Crystal	Symmetry	System	measured	Method	Remark	Result
Pt3RhCu2Al6	I4mm	-1% biaxial strain parallel to (001)	-	DFT-HSE06	-	density of states within about 0.4 eV of the Fermi energy 0.272 states/eV per atom; strain energy Es 1.771 meV per atom; average in-plane normal stress (+ tensile, − compressive) -2.017 GPa
NiO	R-3m	uniaxially strained by -1.5% along [11-20]	unstrained NiO (Fm-3m): volume 9.08 Å³/atom (diffraction)	rigid-ion Morse (force field)	-	atomic volume 9.1 Å3/atom
Sr6SeTe5	C2/m	-	-	DFT-HSE06	-	enthalpy of formation -2.00 eV per atom
CsNaS	P-6m2	-	CsNaS (P4/nmm): volume 30.43 Å³/atom (diffraction)	DFT-PBEsol	-	atomic volume 31.4 Å3/atom
chalcopyrite CdGeAs2	-	uniaxially strained by +3% along [110]	unstrained CdGeAs2 (I-42d): band gap 0.54 eV (298 K)	B1WC	doubtful	theoretical band gap 0.42 eV
RbIr2As2	I4/mmm	-	-	DFT-PBEsol	-	lowest Γ-point phonon frequency excluding acoustic modes (imaginary reported as negative) 72.79 cm⁻¹
Zn4As2IBr	I-4	-1.6% biaxial strain parallel to (100)	-	DFT-r2SCAN	-	lattice constant c 11.71 Å; crystal density 4.973 g cm⁻³; average distance from each atom to its closest neighbor 2.466 Å; shortest center-to-vertex distance in the I coordination polyhedron 2.825 Å; maximum distance from I to its first-shell neighbors 2.833 Å; εzz (z normal to the (100) plane) 1.921 %
SrNiP	P-6m2	-	-	MACE-MPA-0 (machine-learned potential)	-	enthalpy of formation -0.86 eV per atom